Computed values

According to PET-OMAD-S (machine-learned potential), ordered Ga$_{0.75}$Al$_{0.25}$Sb (P$\bar{4}$m2) (remark: without LO-TO splitting) has a highest optical phonon frequency at Γ of 326 1/cm.
At the DFT (LDA) level, silver gallium oxide (P3m1) (remark: without LO-TO splitting) shows a highest optical phonon frequency at Γ of 745 1/cm. When AgGaO2 (3-layer polytype, R-3m) is measured, the highest zone-centre phonon is 674 cm⁻¹ (powder, Raman).
According to DFT-PBEsol, AuNi2 (Immm) (remark: without LO-TO splitting) has a highest optical phonon frequency at Γ of 234 1/cm.
According to DFT-PBEsol, PtRh (R$\bar{3}$m) (shear strain of +1.2% between the [1$\bar{1}$00] and [11$\bar{2}$0] directions) (remark: without LO-TO splitting) has a highest optical phonon frequency at Γ of 232 1/cm.
According to PET-OMAD-S (machine-learned potential), ordered Si$_{0.5}$Ge$_{0.5}$ (P$\bar{3}$m1) (remark: without LO-TO splitting) has a highest optical phonon frequency at Γ of 477 1/cm. In the lab, Si0.5Ge0.5 (diamond-type random alloy, Fd-3m) shows a highest zone-centre phonon of 490 cm⁻¹ (film, 300 K, Raman scattering).
According to DFT-PBEsol, NiAs-type niobium monosulfide (remark: without LO-TO splitting) has a highest optical phonon frequency at Γ of 399 1/cm.
At the PET-OMat-S (machine-learned potential) level, MgO$_3$Os (R$\bar{3}$) (remark: without LO-TO splitting) shows a highest optical phonon frequency at Γ of 714 1/cm.
At the PET-MAD-S 1.6 (machine-learned potential) level, ordered Mo$_{0.5}$W$_{0.5}$B$_4$ (C2/m) (remark: without LO-TO splitting) shows a highest optical phonon frequency at Γ of 898 1/cm.
At the DFT-PBEsol level, body-centered tetragonal lithium boron nitride (remark: without LO-TO splitting) shows a highest optical phonon frequency at Γ of 1726 1/cm.
According to DFT-PBE, InGaAs2 (P3m1) (-1% biaxial strain in the (10-10) plane) (remark: without LO-TO splitting) has a highest optical phonon frequency at Γ of 238 1/cm.
According to DFT-PBEsol, CsPbBr2I (P4/mmm) (-0.8% biaxial strain in the (100) plane) (remark: without LO-TO splitting) has a highest optical phonon frequency at Γ of 99 1/cm.
According to SevenNet-l3i5 (machine-learned potential), ordered Mo$_{0.5}$W$_{0.5}$O$_2$ (Pc) (remark: doubtful: it relaxed to a cell whose proportions differ from the given one's by over 8%; without LO-TO splitting) has a highest optical phonon frequency at Γ of 660 1/cm.